Hf2Si2PBr (P4mm) was studied in PET-OMAD-S (machine-learned potential), where its atomic volume equals 17.2 A^3/atom.
Within GGA-PBEsol, Pb2Cs2Br5I (No. 65) (+0.8% (010) biaxial strain) is found to have a longest I bond length in the first coordination shell of 3.125 Å and a strain along the (010) plane normal of -0.215 %.
Within MACE-MPA-0 (machine-learned potential), ZnHgSSe (R3m) is found to have a lowest zone-center optical phonon frequency (negative if imaginary) of 36.29 cm^-1.
Within GGA-PBE, PbSi5Ge6 (No. 8) is found to have a ⟨dNN⟩ (Pb site, 4-fold coordination) of 2.683 Å.
GaInN2 (No. 156) was studied in GW (G0W0@PBE), where its calculated electronic band gap equals 0.76 eV. Experimentally, In0.5Ga0.5N (alloy, wurtzite, P63mc) has a band gap of 1.75 eV (film, 295 K, optical absorption).
Au2Ir7Gd3 (No. 166) was studied in PBE+U, where its E_form equals -0.54 eV atom⁻¹.
Within GGA-PBE, Bi4Te2Se (No. 166) is found to have an atomic volume of 34.9 A^3/atom.
CdSnSe2 (No. 187) (lattice fixed to that of SnHgSe2) was studied in rev-vdW-DF2, where its average nearest-neighbour interatomic distance equals 2.693 Å and its ⟨dNN⟩ (Cd site, 3-fold coordination) equals 2.560 Å.
B2NP (No. 160) was studied in PET-OMat-S (machine-learned potential), where its GH equals 187.3 GPa, its Young's modulus (Voigt–Reuss–Hill average) equals 435.9 GPa, its elastic stiffness constant C11 equals 431.6 GPa, its elastic stiffness constant C12 equals 82.48 GPa, its elastic stiffness constant C13 equals 85.77 GPa and its elastic stiffness constant C33 equals 593.8 GPa.
NbTaLi2O6 (No. 148) (uniaxial strain ε = +0.75% along [0001]) was studied in HSE06@PBE, where its calculated electronic band gap equals 4.70 eV.
Within rev-vdW-DF2, VTiGe4 (No. 22) (uniaxial strain ε = +1.6% along [100]) is found to have a calculated electronic band gap of 0.00 eV.
Within rSCAN, rutile NbO2 (P42/mnm) (at 4 GPa) is found to have a density of electronic states g(E) within roughly 0.2 eV on either side of the Fermi level of 0.461 states/eV per atom.
Within PBE+D3(BJ), ReVS4 (P-6m2) is found to have a density of 6.252 g cm⁻³, an average nearest-neighbour interatomic distance of 2.362 Å, a lattice parameter a of 3.132 Å, a unit-cell parameter c of 11.42 Å and a ⟨dNN⟩ (Re site, 6-fold coordination) of 2.394 Å.
Pb5SiC2 (No. 156) (+0.75% (0001) biaxial strain) was studied in r2SCAN meta-GGA, where its density of electronic states g(E) within roughly 0.2 eV on either side of the Fermi level equals 0.465 states/eV per atom, its E(ε) − E(0) equals 0.861 meV/atom and its half-trace of the in-plane stress tensor (compression negative) equals 0.878 GPa.
A free-standing 2D crystal of VHfSe2Te2 was studied in rVV10 (remark: doubtful), where its E_vac − EF equals 4.86 eV.
calcium magnesium oxide (CaMgO2) (No. 227) was studied in GGA-PBE, where its calculated electronic band gap equals 3.97 eV.